First-principles data

half-Heusler TbPtSb
functional: HISS
net magnetic moment μ: 2.00 μ_B/atom

KNaLiNiO2 (space group I-4m2)
functional: HISS
net magnetic moment μ: 0.17 μ_B/atom

Co2Al3 (space group R-3m)
functional: DFT-PBEsol
net magnetic moment μ: 0.21 μ_B/atom

CoNiCu2 (space group R-3m), (11-20) surface plane, film thickness 6.2 Å
functional: DFT-PBEsol
net magnetic moment μ: 0.54 μ_B/atom

RuIr2Co (space group P4/mmm), (110) surface, 5.7 Å film
functional: DFT-PBEsol
remark: doubtful
net magnetic moment μ: 0.32 μ_B/atom

Fe2Hf3Si4 (space group C2/m), (010) surface, 7.8 Å film
functional: HSEsol
net magnetic moment μ: 0.52 μ_B/atom

MnCo4Al5 (space group P4/mmm), (110) surface plane, film thickness 8.0 Å
functional: vdW-DF-C09
net magnetic moment μ: 0.24 μ_B/atom

CoNiCu4 (space group P3m1), (11-20) surface plane, film thickness 3.7 Å
functional: DFT-HSE06
net magnetic moment μ: 0.49 μ_B/atom

MnAu4Ag (space group P4/mmm), (110) surface plane, film thickness 9.5 Å
functional: HSEsol
remark: not the ground state
net magnetic moment μ: 0.80 μ_B/atom

Fe2Pd6Ag, (001) surface slab, ~8 Å thick, indexed on the ordered crystal's axes, outermost Fe replaced by Co
functional: DFT-r2SCAN
net magnetic moment μ: 0.69 μ_B/atom

ScMnGe (space group P4/nmm)
functional: BEEF-vdW
net magnetic moment μ: 0.74 μ_B/atom

zircon-type NdCrO4, (110) surface plane, film thickness 5.1 Å
functional: PBEsol+SOC
net magnetic moment μ: 0.66 μ_B/atom

GdPtP, (11-20) film, about 10 Å thick, with La for the outermost Gd
functional: DFT-r2SCAN
net magnetic moment μ: 1.42 μ_B/atom

IrCo6Ni5 (space group Immm), (001) surface plane, film thickness 15.7 Å
functional: DFT-PBEsol
net magnetic moment μ: 1.19 μ_B/atom

FeCo3Pt (space group P2_1/m), (010) surface plane, film thickness 5.4 Å
functional: DFT-PBEsol
net magnetic moment μ: 1.75 μ_B/atom

clinopyroxene MnGeO3, (001) surface plane, film thickness 5.2 Å
functional: DFT (LDA)
remark: not the ground state
net magnetic moment μ: 1.00 μ_B/atom

Ir2CoPt (space group P4mm), (110) surface plane, film thickness 7.6 Å
functional: DFT-r2SCAN
remark: doubtful
net magnetic moment μ: 0.66 μ_B/atom

Ba4MgCuGe4O14 (space group P-4)
functional: DFT-HSE06
net magnetic moment μ: 0.04 μ_B/atom

Mn3PtS8 (space group R-3m), sheet, 2 layers
functional: rVV10
net magnetic moment μ: 0.75 μ_B/atom

Y3Fe2B2N3 (space group I4/mmm), (100) surface plane, film thickness 5.1 Å
functional: DFT-HSE06
net magnetic moment μ: 0.42 μ_B/atom

Pt2Pd2Ni5 (space group C2/m), (100) surface plane, film thickness 20.8 Å
functional: HISS
remark: doubtful: the cells may be in different spin or electronic states, so their differences needn't come from the stated change
net magnetic moment μ: 0.66 μ_B/atom

Fe2NiGa (space group I4/mmm)
functional: DFT-HSE06
net magnetic moment μ: 1.55 μ_B/atom
expt.: Fe2NiGa (inverse Heusler, Hg2CuTi type, F-43m): saturation moment per atom = 1.222 μB (SQUID magnetometry)

Mn2TiS4 (space group Cm), (010) surface, 8.0 Å film
functional: DFT-HSE06
net magnetic moment μ: 1.08 μ_B/atom

L21 ZrCo2Al, (110) surface plane, film thickness 4.2 Å
functional: DFT-PBEsol
net magnetic moment μ: 0.00 μ_B/atom

MnGa3 (space group P4_2/mnm)
functional: DFT-PBEsol
net magnetic moment μ: 0.25 μ_B/atom

VPt3 (space group P2_1/m), (001) surface plane, film thickness 8.9 Å
functional: DFT-r2SCAN
remark: doubtful
net magnetic moment μ: 0.09 μ_B/atom

MnAl2Ge (space group Cmcm), (001) surface plane, film thickness 11.8 Å
functional: DFT-PBEsol
net magnetic moment μ: 0.10 μ_B/atom

IrCo2Al (space group P4/mmm), (110) surface plane, film thickness 7.4 Å
functional: r²SCAN+rVV10
net magnetic moment μ: 1.02 μ_B/atom

CuMoO4-III (space group P-1), (010) surface plane, film thickness 4.8 Å
functional: DFT-HSE06
remark: not the ground state; doubtful: two programs disagree under PBEsol
net magnetic moment μ: 0.17 μ_B/atom

FeMn3Co2Pt4 (space group Amm2)
functional: DFT-r2SCAN
remark: not the ground state
net magnetic moment μ: 1.97 μ_B/atom

Ti2MnPd3Cd2 (space group Fmmm)
functional: DFT-r2SCAN
remark: doubtful
net magnetic moment μ: 0.09 μ_B/atom

FeSb2O6 (space group P4_2/mnm), (100) surface plane, film thickness 9.4 Å
functional: DFT-r2SCAN
net magnetic moment μ: 0.47 μ_B/atom